- CsBeVO4 in F-43m: an optimally tuned hybrid (PBE-based) short-range HFX fraction α_SR (tuned) 23.3 %, position variance ⟨r²⟩ − ⟨r⟩² of the tuning Wannier function 1.54 Å²
- SnCl₃F in C222₁, no. 20: r²SCAN+rVV10 mean atomic volume 27.8 Å3/atom
- chromium selenide bromide in Amm2, no. 38: r²SCAN+rVV10 (remark: the magnetic order is undecided) maximum magnetic moment on an individual atom 2.94 μB, J_s 0.00 T, E(lowest non-FM order) − E(FM) -1 meV per magnetic atom
- BaSiN₂ in C2/c, no. 15: r²SCAN (remark: without LO-TO splitting) highest Γ-point phonon frequency 923 1/cm
- LaOI in P4/nmm: r²SCAN+rVV10 E_form -3.10 eV/atom
- half-Heusler ZrPtSn, temperature: 300: Boltzmann equation in PET-MAD (on a structure that the potential relaxed and DFT didn't) average lattice thermal conductivity at 300 K from the Boltzmann transport equation with a machine-learned potential 12.90 W/m·K, lattice contribution to the thermal conductivity at 300 K, maximum over all directions (Boltzmann transport, machine-learnt potential) 12.90 W/m·K, phonon thermal conductivity κ_ph in the direction where it is lowest, from the Boltzmann equation with an ML potential at 300 K 12.9 W/m·K, highest-to-lowest directional ratio of lattice thermal conductivity κ_l at 300 K obtained by solving the BTE with a machine learning potential (MLP) 1.00, Tr(κ_L)/3 of the isotope-pure crystal at 300 K from the phonon Boltzmann equation with an ML interatomic potential 13.40 W/m·K, average phonon linewidth-to-frequency ratio at 300 K from the Boltzmann transport equation with a machine-learned interatomic potential 0.5 %
- Rb2LiCuI4 in I-42m: r²SCAN E_form -1.22 eV/atom
- lithium strontium tin sulfide Li₂SrSnS₄ in I4̄2m, no. 121: r²SCAN bulk modulus B_0 41 GPa
- dichromium nitride in P3̄1m, no. 162: r²SCAN mean atomic volume 10.4 Å3/atom [lab value: volume 9.97 Å³/atom (diffraction)]
- Zr-In compound ZrIn in P4/mmm, no. 123: r²SCAN mean atomic volume 21.9 Å3/atom
- LaB₂N in Cmmm, no. 65: r²SCAN ρ 5.85 g/cc, E_coh 6.26 eV/atom, Fermi-level density of states 0.19 per eV per atom
- LuBi2O4I in P4/mmm: r²SCAN ρ 8.91 g/cc, ΔE vs. competing phases -34 meV atom⁻¹
- MgPd2Sn in Fm-3m: r²SCAN net spin moment 0.00 Bohr magnetons per atom
- Cs₄OCl₂ in I4/mmm, no. 139: r²SCAN+rVV10 E_form -1.79 eV/atom
- lithium vanadium gold hydride Li₂V₈Au₃H₇ in I4̄m2, no. 119: r²SCAN mean atomic volume 10.4 Å3/atom
- Mg6PdGa2 in P-62m, wavelength: 300, thickness: 10: PBEsol, from the optical spectrum ω_p,intra 5.31 eV